Within HISS, Hf2Nb2In (space group I4/mmm, no. 139) is found to have a density of states within about 0.4 eV of the Fermi level of 0.692 states/eV per atom. Within DFT-HSE06, carbon substituting for nitrogen in SrNiSiN (space group P4/nmm, no. 129) (1 in 8) is found to have a density of states within about 0.4 eV of the Fermi level of 0.224 states/eV per atom. LiAlCu6 (space group P4/mmm, no. 123) was studied in WC, where its density of states within about 0.4 eV of the Fermi level equals 0.296 states/eV per atom. Within DFT (LDA), Zr6ZnSb2 (space group P31m, no. 157) is found to have a density of states within about 0.4 eV of the Fermi level of 0.806 states/eV per atom. Ag10Au2AlSn3 (space group Pmm2, no. 25) (close pair) was studied in HISS, where its density of states within about 0.4 eV of the Fermi level equals 0.226 states/eV per atom. Within DFT (LDA), a neutral copper vacancy defect in Au4Cu (space group C2/m, no. 12) (30-atom cell) is found to have a density of states within about 0.4 eV of the Fermi level of 0.285 states/eV per atom. Within DFT-HSE06, tantalum substituting for neptunium in neptunium disilicide (NpSi2) (space group C2/c, no. 15) (1 in 8) is found to have a density of states within about 0.4 eV of the Fermi level of 0.397 states/eV per atom, a spin polarisation near the Fermi level of -3.01 %, a net spin moment of the cell of 4.184 μB and a largest spin moment on one atom of 3.550 μB. TaNi6Cu5 (space group P2/m, no. 10) was studied in DFT-r2SCAN, where its density of states within about 0.4 eV of the Fermi level equals 0.613 states/eV per atom. Within DFT-PBEsol, mercury substituting for gold in La2Ni4AuSb3 (space group P-4m2, no. 115) (1 in 4) is found to have a density of states within about 0.4 eV of the Fermi level of 0.585 states/eV per atom. Within BEEF-vdW, LaNi2In (space group P63/mmc, no. 194) is found to have a density of states within about 0.4 eV of the Fermi level of 0.742 states/eV per atom. Within DFT-PBEsol, La2AgSi3 (space group P-6m2, no. 187) is found to have a density of states within about 0.4 eV of the Fermi level of 0.575 states/eV per atom. Within HSE12s, gallium substituting for zinc in Sc4AgZn2In (space group R-3m, no. 166) (1 in 8) is found to have a density of states within about 0.4 eV of the Fermi level of 0.543 states/eV per atom. Within rVV10, selenium substituting for phosphorus in LaNiP (space group P63/mmc, no. 194) (1 in 12) is found to have a density of states within about 0.4 eV of the Fermi level of 0.598 states/eV per atom. K substituting for Ta in theta-TaN (space group P-6m2) (1 in 18) was studied in DFT-PBEsol, where its density of states within about 0.4 eV of the Fermi level equals 0.267 states/eV per atom. Experiment gives FeGe2 (I4/mcm) an ordered moment of 1.2 μB (tetragonal Al2Cu type, for Fe). CuAl2-type iron digermanide was studied in MGGAC, where its density of states within about 0.4 eV of the Fermi level equals 0.367 states/eV per atom, its spin polarisation near the Fermi level equals -5.93 % and its largest spin moment on one atom equals 1.829 μB. Ga3Al2N3As2 (space group R3m, no. 160) was studied in DFT-PBEsol, where its density of states within about 0.4 eV of the Fermi level equals 0.156 states/eV per atom. Within DFT-PBEsol, Sr2Ir4ZnSn3 (space group P-4m2, no. 115) is found to have a density of states within about 0.4 eV of the Fermi level of 0.424 states/eV per atom. Within AM05, BaZnSn2 (space group C2/c, no. 15) (remark: doubtful) is found to have a density of states within about 0.4 eV of the Fermi level of 0.289 states/eV per atom. Within DFT-r2SCAN, MgHf4N5 (space group I4/m) is found to have a density of states within about 0.4 eV of the Fermi level of 0.196 states/eV per atom. Lead substituting for aluminum in MgAu4Zn2Al (space group R-3m, no. 166) (1 in 4) was studied in rev-vdW-DF2, where its density of states within about 0.4 eV of the Fermi level equals 0.262 states/eV per atom. NbRu3Si2 (space group P4/mmm, no. 123) was studied in DFT-r2SCAN (remark: doubtful), where its density of states within about 0.4 eV of the Fermi level equals 0.503 states/eV per atom. Sb substituting for Pt (10-fold site) in Pt2Ge (space group P31m) (1 in 18) was studied in DFT-PBEsol, where its density of states within about 0.4 eV of the Fermi level equals 0.333 states/eV per atom. A neutral silver vacancy defect (next to 4 Ag, 4 Al and 4 Cu) in Ag4CuAl3 (space group P2/m, no. 10) (32-atom cell) was studied in HISS, where its density of states within about 0.4 eV of the Fermi level equals 0.215 states/eV per atom. Fe2Mn (space group P-3m1) was studied in vdW-DF2, where its density of states within about 0.4 eV of the Fermi level equals 1.157 states/eV per atom, its spin polarisation near the Fermi level equals 43.58 % and its largest spin moment on one atom equals 2.027 μB.